Q: What does DFT (r2SCAN) give for Cd2SeTe in P-4m2 (-2.25% uniaxial strain along [001])?
A: The lattice parameter a is 4.539 Å, the c is 6.184 Å, the mass density is 5.623 g cm⁻³, the average nearest-neighbour interatomic distance is 2.716 Å, the shortest bond length from Te to its first coordination sphere is 2.811 Å and the first-shell Te bond distance (max.) is 2.811 Å.

Task: estimate the PET-MAD-S 1.6 (machine-learned potential) result for Zr6Ga2P in P-62m, #189.
Answer: Voigt–Reuss–Hill shear modulus 36.13 GPa, isotropic Young's modulus in the Voigt–Reuss–Hill (VRH) scheme 97.45 GPa, elastic constant C11 151.3 GPa, elastic constant C12 73.51 GPa, elastic constant C13 96.68 GPa and elastic constant C33 129.1 GPa

Q: What does PET-OMAD-S+D3(BJ) (machine-learned potential) give for Y2Sc2AlN5 in R3m, #160 (uniaxial [1-100] strain of +2%)?
A: The cell volume per atom is 11.6 Å^3/atom.

Q: What does DFT (r2SCAN) give for wurtzite cadmium(II) selenide in P63mc, #186 (+0.8% biaxial strain parallel to (11-20))?
A: The min. optical phonon freq. at Γ (imag. as negative) is 34.58 cm^-1, the average κL at 300 K is 8.455 W/m-K, the lattice thermal conductivity κ⊥ (normal to c) at 300 K is 8.253 W/m-K, the κL along the c axis at 300 K is 8.859 W/m-K and the κl,avg (300 K, no isotope scattering) is 8.680 W/m-K.
In experiments on CdSe (hexagonal, P63mc), the thermal conductivity is 6.9 W/(m K) (single crystal, along c, undoped). In experiments on unstrained CdSe (P63mc), the thermal conductivity is 9 W/(m K) (295 K). In experiments on unstrained CdSe (hexagonal, point group 6mm, P63mc), the thermal conductivity is 6.2 W/(m K) (single crystal, in the basal plane, 293 K).

Task: estimate the DFT-PBEsol result for zinc monoxide (ZnO) (-0.75% biaxial strain parallel to (10-10)) (remark: without LO-TO splitting).
Answer: highest Γ-point phonon frequency 533 cm^-1
In the lab, unstrained ZnO (P63mc) shows a highest zone-centre phonon of 551.7 cm⁻¹ (single crystal, 10 K, inelastic neutron scattering).

Q: What does hybrid DFT (HSE06) give for SrAuO2 in C2/m, #12?
A: The average distance from the Sr site to its 6 nearest neighbors is 2.590 Å.

Q: What does rev-vdW-DF2 give for Ta3WN4 in P-6m2?
A: The cell volume per atom is 10.7 Å^3/atom.

Q: What does DFT (r2SCAN) give for SrCaCdS3 in C2/c, #15?
A: The calculated lowest direct band-gap energy E_dir is 2.699 eV.

Q: What does WC give for wurtzite boron monophosphide (+2.25% biaxial strain parallel to (11-20))?
A: The min. optical phonon freq. at Γ (imag. as negative) is 210.3 cm^-1.

Task: estimate the MACE-MPA-0 (machine-learned potential) result for La2AgIn3 in P3m1, #156 (at a pressure of 1.5 GPa).
Answer: min. optical phonon freq. at Γ (imag. as negative) 65.84 cm^-1

Task: estimate the hybrid DFT (HSE06) result for CsAgF5 in C2/m, #12.
Answer: min. optical phonon freq. at Γ (imag. as negative) 31.31 cm^-1

Q: What does DFT-PBEsol give for Mg6In2N in Fm-3m?
A: The B0 is 54 GPa.

Q: What does r2SCAN+D3(BJ) give for lithium silicofluoride (Li2SiF6) in P-31m, #162 (remark: doubtful: it includes the strain energy of another functional's geometry)?
A: The ΔHf is -3.39 eV/atom.
Experimentally, Li2SiF6 (P321) has a formation enthalpy of -704.4 kcal/mol (298 K).

Q: What does rVV10 give for Hf2SnSTe3Se2 in P1, #1?
A: The ΔHf is -0.75 eV/atom.

Task: estimate the DFT-PBEsol result for half-Heusler LiInGe.
Answer: electronic DOS in a window of about ±0.2 eV centered on the Fermi energy 0.041 states/eV per atom

Task: estimate the MS0 result for Li2PbGeS4 in I-42m, #121.
Answer: cell volume per atom 20.8 Å^3/atom

Task: estimate the MACE-MPA-0 (machine-learned potential) result for Cu6Se3S in R3, #146.
Answer: transverse elastic wave velocity in the polycrystal 1.788 km s⁻¹ and ΘD (elastic) 232.2 K

Task: estimate the DFT-PBEsol result for TiNb2Al in P42/mmc, #131.
Answer: electronic DOS in a window of about ±0.2 eV centered on the Fermi energy 1.318 states/eV per atom

Task: estimate the TM result for CaMn2As2 in P-3m1, #164 (under biaxial strain of +3% in the (0001) plane, other dimensions fixed) (remark: not the ground state).
Answer: electronic DOS in a window of about ±0.2 eV centered on the Fermi energy 0.770 states/eV per atom, spin polarisation near the Fermi level -25.03 % and largest local magnetic moment (spin contribution) 2.892 μB

Task: estimate the MACE-MPA-0 (machine-learned potential) result for Y3FeNi2 in P4/mmm, #123 (remark: without LO-TO splitting).
Answer: highest Γ-point phonon frequency 160 cm^-1

Q: What does hybrid DFT (HSE06) give for Zn6HfO8 in Fm-3m, #225?
A: The cell volume per atom is 10.8 Å^3/atom.

Q: What does hybrid DFT (HSE06) give for TaRhPtCu in F-43m, #216?
A: The cell volume per atom is 14.6 Å^3/atom.

Q: What does DFT-PBEsol give for LaPtAs in P63/mmc?
A: The Voigt–Reuss–Hill shear modulus is 43.67 GPa, the isotropic Young's modulus in the Voigt–Reuss–Hill (VRH) scheme is 116.0 GPa, the elastic constant C11 is 209.7 GPa, the elastic constant C12 is 119.8 GPa, the elastic constant C13 is 68.74 GPa and the elastic constant C33 is 132.5 GPa.

Q: What does DFT-PBEsol give for Mn2CoPt in P4/mmm?
A: The cell volume per atom is 11.6 Å^3/atom.

Task: estimate the evGW0@r2SCAN result for ScAuGe in F-43m (+1.6% uniaxial strain along [111]).
Answer: calculated energy band gap 0.34 eV

Q: What does PET-MAD-S 1.6 (machine-learned potential) give for Cu2PbS2Se in Imm2, #44?
A: The cell volume per atom is 22.1 Å^3/atom.

Q: What does DFT (r2SCAN) give for Ag3AlGa2O6 in C2/m, #12?
A: The effective mass of electrons is 0.40 m0.

Task: estimate the hybrid DFT (HSE06) result for In2Ga2AlN5 in Imm2, #44.
Answer: calculated lowest direct band-gap energy E_dir 1.796 eV

Task: estimate the rev-vdW-DF2 result for Ca2PtB in R3m (remark: doubtful: it includes the strain energy of another functional's geometry).
Answer: ΔHf -0.43 eV/atom

Q: What does PET-OMat-S (machine-learned potential) give for YAuAg in Cmcm, #63?
A: The cell volume per atom is 21.9 Å^3/atom.

Q: What does PET-OMAD-S (machine-learned potential) give for AgAl in Pmma, #51?
A: The Voigt–Reuss–Hill shear modulus is 26.16 GPa, the isotropic Young's modulus in the Voigt–Reuss–Hill (VRH) scheme is 72.19 GPa, the polycrystalline Poisson's ratio ν (Hill average) is 0.380, the longitudinal sound velocity vl (polycrystalline) is 4.413 km s⁻¹, the transverse elastic wave velocity in the polycrystal is 1.941 km s⁻¹ and the ΘD (elastic) is 258.2 K.

Q: What does DFT (r2SCAN) give for Ba2InO3Br in P4/nmm, #129 (+1% biaxial strain parallel to (001))?
A: The relative change in the (001) interplanar spacing is -1.068 %.